Calculated properties

| compound | space group | system | functional | result | observed |
|---|---|---|---|---|---|
| D023 ZrAl3 | I4/mmm | - | PBEsol | a 3.985 Å; lattice parameter c 17.18 Å; density 4.192 g/cm³; average nearest-neighbor distance 2.819 Å; shortest Al–neighbor distance in the first coordination shell 2.818 Å; largest Al–ligand distance in the first coordination shell 3.009 Å | a = 4.01, c = 17.3 Å (D0_23), density 4.1 g/cm³ (tetragonal) |
| HfMo2N3 | P-6m2 | +1.2% biaxial strain in the (0001) plane | r2SCAN | a 2.968 Å; lattice parameter c 16.96 Å; density 10.58 g/cm³; average nearest-neighbor distance 2.216 Å; shortest N–neighbor distance in the first coordination shell 2.202 Å; largest N–ligand distance in the first coordination shell 2.256 Å | - |
| FeCo2NiB2 | Cm | -2% biaxial strain in the (010) plane | PBEsol | a 6.790 Å; b-axis lattice constant 4.266 Å; lattice parameter c 4.839 Å; density 8.441 g/cm³; average nearest-neighbor distance 2.080 Å; shortest B–neighbor distance in the first coordination shell 2.069 Å | - |
| trilayer nickelate La4Ni3O8 | - | ε_biax = -1% in the (001) plane | PBE | a 3.926 Å; lattice parameter c 26.50 Å; density 6.988 g/cm³; average nearest-neighbor distance 2.143 Å; shortest La–neighbor distance in the first coordination shell 2.355 Å; largest La–ligand distance in the first coordination shell 2.630 Å | unstrained La4Ni3O8 (I4/mmm): a = 3.97, c = 26.092 Å (single crystal, 295 K, synchrotron single-crystal XRD) |
| Cr2P2Sb | P63/mmc, #194 | - | rev-vdW-DF2 | a 3.093 Å; lattice parameter c 17.90 Å; density 6.445 g/cm³; average nearest-neighbor distance 2.385 Å | - |
| Li3Zn | Fm-3m | - | PBEsol | a 6.331 Å; density 2.256 g/cm³; average nearest-neighbor distance 2.741 Å | - |
| GaN2Sc | Cm, #8 | - | LDA | a 11.32 Å; b-axis lattice constant 3.354 Å; lattice parameter c 7.685 Å; density 4.906 g/cm³; average nearest-neighbor distance 1.967 Å; β (conventional cell) 96.90 deg | - |
| wurtzite InP | P63mc, #186 | - | PBE | a 4.206 Å; lattice parameter c 6.902 Å; density 4.578 g/cm³; average nearest-neighbor distance 2.578 Å | InP (P63mc): a = 4.142, c = 6.801 Å (nanostructure, X-ray diffraction); InP (zincblende, F-43m): density 4.783 g/cm³ |
| BAl5N5P | P3m1 | +0.8% uniaxial strain along [0001] | LDA | a 3.103 Å; lattice parameter c 15.30 Å; density 3.212 g/cm³; average nearest-neighbor distance 1.841 Å; shortest B–neighbor distance in the first coordination shell 1.584 Å; largest B–ligand distance in the first coordination shell 1.584 Å | - |
| BaF4Fe | Cmc21, #36 | - | PBE+U | a 4.289 Å; b-axis lattice constant 15.28 Å; lattice parameter c 5.857 Å | a = 4.24 Å (on the paper's own axes) |
| HfNi2Sb2Sr | R3m, #160 | uniaxial strain ε = +2% along [1-100] | PBEsol | a 4.383 Å; lattice parameter c 23.59 Å; density 8.057 g/cm³; average nearest-neighbor distance 2.588 Å; shortest Ni–neighbor distance in the first coordination shell 2.373 Å; largest Ni–ligand distance in the first coordination shell 2.706 Å | - |
| AgInLi2 | F-43m, #216 | - | PBEsol | a 6.483 Å; density 5.768 g/cm³; average nearest-neighbor distance 2.807 Å | a = 6.572 Å (diffraction) |
| Mo3ReS5Se3 | Pm, #6 | ε_biax = +1.5% in the (001) plane | PBE+D3(BJ) | a 5.575 Å; b-axis lattice constant 3.211 Å; lattice parameter c 12.25 Å; density 6.598 g/cm³; average nearest-neighbor distance 2.436 Å; shortest Se–neighbor distance in the first coordination shell 2.519 Å | - |
| AlNb2O8Sc | C222, #21 | - | r2SCAN | a 5.469 Å; b-axis lattice constant 9.846 Å; lattice parameter c 5.481 Å; density 4.340 g/cm³; average nearest-neighbor distance 1.947 Å | - |
| Ge5Si9 | C2, #5 | ε_biax = +0.8% in the (001) plane | PBE | a 12.56 Å; b-axis lattice constant 5.616 Å; lattice parameter c 8.768 Å; density 3.340 g/cm³; average nearest-neighbor distance 2.404 Å; shortest Si–neighbor distance in the first coordination shell 2.380 Å | - |
| InAlBi2 | P-4m2 | +0.8% biaxial strain in the (001) plane | PBE | a 4.735 Å; lattice parameter c 6.576 Å; density 6.305 g/cm³; average nearest-neighbor distance 2.851 Å; shortest Bi–neighbor distance in the first coordination shell 2.818 Å; largest Bi–ligand distance in the first coordination shell 2.949 Å | - |